{"compound": "Y2SiTe", "space_group": "R-3m, No. 166", "method": "HSE", "remark": "without scattering by electrons; metallic, and in good metals electrons carry most of the heat; the lattice part leaves out scattering by electrons, so may be too high", "lattice thermal conductivity along a at 300 K by the Boltzmann equation in HSE06 [W/(m K)]": 12.24, "lattice thermal conductivity along b at 300 K by the Boltzmann equation in HSE06 [W/(m K)]": 12.24, "lattice thermal conductivity along c at 300 K by the Boltzmann equation in HSE06 [W/(m K)]": 12.98, "mean lattice thermal conductivity with one isotope of each element at 300 K by the Boltzmann equation in HSE06 [W/(m K)]": 13.18, "lattice thermal conductivity in HSE06 at 300 K in the best direction [W/(m K)]": 12.98}
{"compound": "Sc4Mg3Zn", "space_group": "P4/mmm, No. 123", "method": "r²SCAN", "shear modulus [GPa]": 32, "Young's modulus [GPa]": 80}
{"compound": "Cs2SnGe3O9", "space_group": "P6_3/m, No. 176", "method": "Boltzmann equation in r²SCAN", "share of the lattice thermal conductivity that is tunnelling between modes at 300 K by the Boltzmann equation in r2SCAN [%]": 22.77, "ratio of the best direction's lattice thermal conductivity to the worst's at 300 K by the Boltzmann equation in r2SCAN": 1.43, "lattice thermal conductivity in its worst direction at 300 K by the Boltzmann equation in r2SCAN [W/(m K)]": 1.65, "mean width of the phonons, as a share of their frequency, at 300 K by the Boltzmann equation in r2SCAN [%]": 3.33, "mean lattice thermal conductivity in r2SCAN at 300 K [W/(m K)]": 1.89}
{"compound": "RuSb12O20", "space_group": "I23, No. 197", "method": "r²SCAN", "net magnetic moment [μB/atom]": 0.0}
{"compound": "Zr5Sb3O", "space_group": "P63/mcm", "system": "(10-12) surface", "method": "GGA-PBEsol", "surface energy [J/m2]": 1.2}
{"compound": "calcite-type scandium borate", "space_group": "R-3c, No. 167", "system": "carriers: holes", "method": "HSE", "hole mass in HSE06, in the lightest direction [mₑ]": 2.21, "hole mass in HSE06, in the heaviest direction [mₑ]": 5.08, "assured density-of-states mass of the holes in HSE06 [mₑ]": 4.20, "complexity factor of the holes in HSE06": 7.6, "assured complexity factor of the holes in HSE06": 2.3, "least vertical distance from the holes' band to the next, near its edge, in HSE06 [eV]": 0.01}
{"compound": "MnIrBr6", "space_group": "R-3, No. 148", "method": "r²SCAN", "density [g/cm³]": 5.87, "energy above competing phases [meV/atom]": 106, "cohesive energy [eV/atom]": 2.87, "states at Fermi level [per eV per atom]": 0.56}
{"compound": "3R-AgScO2", "method": "G0W0 with the Bethe-Salpeter equation (from r²SCAN)", "energy of the lowest direct exciton by G0W0 and the Bethe-Salpeter equation [eV]": 4.02, "computed binding energy of the exciton that the optical gap counts [eV]": 0.33}
{"compound": "KBaTa2O6", "space_group": "P4/mmm", "method": "r²SCAN", "density [g/cm³]": 7.96, "energy above competing phases [meV/atom]": 2, "cohesive energy [eV/atom]": 6.65, "states at Fermi level [per eV per atom]": 0.18}
{"compound": "Pr2Nd3Se6", "space_group": "C2/m, No. 12", "method": "r²SCAN", "least plasma energy over polarisations [eV]": 3.64, "ratio of the second-greatest to the greatest of the three principal plasma energies": 0.86, "share of sunlight that a flat surface absorbs [%]": 55, "transmittance of daylight through a film 10 nm thick [%]": 89, "plasmonic quality −ε1/ε2 at 633 nm": 0.00, "reflectance at 633 nm [%]": 9}
{"compound": "BaPdZn3", "space_group": "Imma, No. 74", "method": "r²SCAN", "volume [Å³/atom]": 22}
{"compound": "NaSrP", "space_group": "P-62m, No. 189", "method": "r²SCAN", "volume [Å³/atom]": 25}
{"compound": "Hf2TiO6", "space_group": "P4_2/mnm, No. 136", "method": "HSE", "computed band gap [eV]": 4.3}
{"compound": "Ba2SrTeO6", "space_group": "C2/m, No. 12", "method": "HSE", "computed least direct gap [eV]": 5.35}
{"compound": "MgGaF5", "space_group": "P1", "method": "r²SCAN0", "volume [Å³/atom]": 12}
{"compound": "Mn2ScO6", "space_group": "P4_2/mnm, No. 136", "method": "r²SCAN", "largest atomic moment [μB]": 2.36, "magnetisation [T]": 0.13, "lead of parallel spins over the best other order [meV per magnetic atom]": -62}
{"compound": "Ruddlesden–Popper Ba3Zr2O7", "method": "r²SCAN", "lattice thermal conductivity along a at 300 K by the Boltzmann equation in r2SCAN [W/(m K)]": 3.86, "lattice thermal conductivity along b at 300 K by the Boltzmann equation in r2SCAN [W/(m K)]": 3.86, "lattice thermal conductivity along c at 300 K by the Boltzmann equation in r2SCAN [W/(m K)]": 2.06, "free path beyond which half of the heat is carried at 300 K by the Boltzmann equation in r2SCAN [nm]": 4.4, "mean lattice thermal conductivity with one isotope of each element at 300 K by the Boltzmann equation in r2SCAN [W/(m K)]": 3.27, "share of the heat-carrying phonons' scattering that is by four-phonon collisions at 300 K by the Boltzmann equation in r2SCAN [%]": 19.4}
{"compound": "TiVW2 (103)", "space_group": "Immm, No. 71", "method": "r²SCAN", "surface energy [J/m2]": 3.0}
{"compound": "CaIn2Sb2", "space_group": "P6_3/mmc, No. 194", "method": "r²SCAN+rVV10", "shear modulus [GPa]": 25, "Young's modulus [GPa]": 63}
{"compound": "Ag2CdSnSeS3", "space_group": "Cm, No. 8", "method": "Boltzmann equation in r²SCAN+rVV10", "mean width of the phonons, as a share of their frequency, in r2SCAN with dispersion forces at 300 K [%]": 8.9}
{"compound": "YAlGeO5", "space_group": "Pbam", "method": "r²SCAN with independent particles and HSE06's gap, at 589 nm", "birefringence at 589 nm, if that lies below the direct gap": 0.023}
{"compound": "K6MgTe4", "space_group": "P63mc", "method": "at 0 K, r²SCAN+rVV10", "largest clamped Pockels coefficient r [pm/V]": 3.63, "largest clamped n³r [pm/V]": 26.6, "clamped n³r over the permittivity along the field in the best direction [pm/V]": 3.73}
{"compound": "B2 cesium chloride", "lab value": "volume 34.84 Å³/atom (diffraction)", "method": "r²SCAN", "volume [Å³/atom]": 36}
{"compound": "Hf3As2", "space_group": "Pnma", "method": "r²SCAN", "volume [Å³/atom]": 19}